At the PET-OMAD-S (machine-learned potential) level, Al4Ti8CN3 [P2/m] shows a V/N of 13.0 Å3/atom.
In the lab, AlTa3C2 (P63/mmc) shows a volume of 13.32 Å³/atom (293 K, diffraction). At the PET-OMAD-S (machine-learned potential) level, AlTa3C2 [P6_3/mmc] shows a V/N of 13.1 Å3/atom.